ScTiO3 (Pm-3m), at 4 GPa / MACE-MPA-0 (machine-learned potential) / volume: 11.2 Å³ per atom
N8 Ta5 V3 (No. 42), +1.12% shear strain between [001] and [100] / GGA-PBE / theoretical band gap: 0.00 eV
BaCaTi2O6 (Fm-3m) / GGA-PBEsol / formation energy: -3.16 eV per atom
SrRuO3 (Imma), +3% biaxial strain in the (001) plane, other dimensions held / CHGNet 0.3.0 (machine-learned potential) / energy relative to the unstrained cell: 21.72 meV/atom / mean in-plane stress, positive in tension: 9.088 GPa
Al1 P1 (No. 216), on the lattice of AlAs / PBE+D3 / mean electronic relative permittivity: 8.426 / long-wavelength refractive index (mean over directions): 2.903 / birefringence (extraordinary less ordinary index): 0.000; vs lab value: unstrained Al1 P1 (zinc-blende, F-43m): electronic permittivity = 7.5, refractive index = 2.99 (at 500 nm)
RbAu (Pm-3m), -4.5% biaxial strain in the (001) plane / GGA-PBE (remark: doubtful: the gap is so narrow that the bands may be crossed or inverted) / theoretical smallest direct gap: 1.498 eV
La2ScAlO6 (P4/mmm), at 3 GPa / r²SCAN / electron effective mass: 0.58 electron masses
cubic perovskite SrTiO3, -1.6% uniaxial strain along [111] / GGA-PBE / energy relative to the unstrained cell: 2.808 meV/atom / uniaxial stress, positive in tension: -4.492 GPa
Ge1 Ni1 S1 Te1 (No. 160) / GGA-PBEsol / density: 6.709 g/cm³ / mean distance to the nearest neighbour: 2.505 Å / lattice constant a: 3.681 Å / lattice constant c: 18.41 Å / mean distance from the Ni site to its 3 nearest neighbours: 2.414 Å
Hf2 S2 Se4 Zr1 (No. 8), at 8 GPa / PBE+D3(BJ) / volume: 20.3 Å³ per atom
delafossite AgInO2 (No. 166) / PET-OMAD-S (machine-learned potential) (remark: without LO-TO splitting) / highest zone-center phonon: 594 cm⁻¹; vs lab value: highest zone-centre phonon = 614 cm⁻¹ (3-layer polytype, powder, Raman)
ordered Zr0.5Ti0.5S2 (No. 164) / PBE+D3(BJ) / lattice constant a: 3.508 Å / lattice constant c: 11.22 Å / density: 3.712 g/cm³ / mean distance to the nearest neighbour: 2.488 Å
Ag2 Na1 (No. 227), at 2.5 GPa / GGA-PBEsol / volume: 19.4 Å³ per atom; vs lab value: Ag2 Na1 (Fd-3m) at ambient pressure: volume = 20.72 Å³/atom (diffraction)
Ni1 Si4 Ti3 (No. 6), +1.5% uniaxial strain along [001] / LDA / volume: 13.5 Å³ per atom
bcc Cr / LDA / elastic constant C44: 89.53 GPa / Poisson's ratio (Hill average): 0.320 / longitudinal speed of sound in a polycrystal: 7.682 km/s / transverse speed of sound in a polycrystal: 3.954 km/s / elastic Debye temperature: 596.4 K; vs lab value: C44 = 100.7 GPa (bcc, 300 K), Poisson's ratio = 0.21 (polycrystal, 295 K), longitudinal speed of sound = 6850 m/s, or 6.85 km/s (A2 (bcc), 323 K), transverse speed of sound = 3.992 km/s (298 K, quasi-isotropic), Debye temperature = 630 K (calorimetric, low-temperature limit)
Br3 Cs1 Sr1 (No. 62), +1% biaxial strain in the (001) plane / GGA-PBE / volume: 42.7 Å³ per atom
Cd1 S1 Se1 Zn1 (No. 25), +2% biaxial strain in the (010) plane, other dimensions held / GGA-PBEsol / energy relative to the unstrained cell: 7.684 meV/atom / mean in-plane stress, positive in tension: 2.688 GPa
Cd1 S2 Se1 Zn2 (No. 156), -2.4% biaxial strain in the (0001) plane / GGA-PBEsol / volume: 21.3 Å³ per atom
Al1 Se2 Tl1 (No. 140), +0.75% biaxial strain in the (100) plane / LDA / volume: 24.4 Å³ per atom
GaAl2N2As (P21) / HSE06@PBE / theoretical smallest direct gap: 2.933 eV
Hf5CuSn3 (P63/mcm), at 8 GPa / GGA-PBEsol / lattice constant a: 8.337 Å / lattice constant c: 5.636 Å / density: 12.85 g/cm³ / mean distance to the nearest neighbour: 2.738 Å / shortest distance from Hf to its first shell of neighbours: 2.613 Å / longest distance from Hf to its first shell of neighbours: 2.997 Å; vs lab value: Hf5CuSn3 (P63/mcm) at ambient pressure: a = 8.51 Å (X-ray powder diffraction)
hexagonal La2O3 / GGA-PBE / mean electronic relative permittivity: 4.792; vs lab value: electronic permittivity = 4 (from refractive index squared)
Al5 Nb1 (No. 182) / CHGNet 0.3.0 (machine-learned potential) / volume: 16.1 Å³ per atom
Zr2N2O (P21/m), -3% biaxial strain in the (001) plane / GGA-PBE / lattice constant a: 4.192 Å / lattice constant b: 3.373 Å / lattice constant c: 8.970 Å / density: 5.999 g/cm³ / mean distance to the nearest neighbour: 2.059 Å / shortest distance from Zr to its first shell of neighbours: 1.994 Å
Hf2 Se8 Ta1 Zr1 (No. 10), +1% uniaxial strain along [010] / PBE+D3(BJ) / volume: 23.4 Å³ per atom
Mn2FeCoNi12 (Pmmm) / PET-OMat-S (machine-learned potential) / formation energy: -0.08 eV per atom
B2 CoHf / GGA-PBE (remark: doubtful) / density of states within about 0.2 eV of the Fermi level: 0.732 states/eV per atom / spin polarisation near the Fermi level: 15.39 %
B2 ScAl / LDA / density of states within about 0.2 eV of the Fermi level: 0.386 states/eV per atom / shear modulus (Hill average): 46.06 GPa / Young's modulus (Hill average): 117.5 GPa / elastic constant C11: 104.3 GPa / elastic constant C12: 78.27 GPa / elastic constant C44: 99.49 GPa
Ge1 O8 Si2 Sn1 (No. 35), +3.6% uniaxial strain along [100], other dimensions held / GGA-PBEsol / mean distance to the nearest neighbour: 1.825 Å / shortest distance from Si to its first shell of neighbours: 1.790 Å / longest distance from Si to its first shell of neighbours: 1.907 Å
Ba1 O12 P4 Sr1 (No. 10), +2.25% shear strain between [100] and [010] / PET-OMat-S (machine-learned potential) / energy relative to the unstrained cell: 2.101 meV/atom / shear stress: 2.594 GPa
InScSTe2, sheet, +1% biaxial strain in its plane / GGA-PBEsol (remark: without LO-TO splitting) / highest zone-center phonon: 270 cm⁻¹
Br1 Mg1 N3 Zr2 (No. 123) / PET-OMAD-S (machine-learned potential) / volume: 14.1 Å³ per atom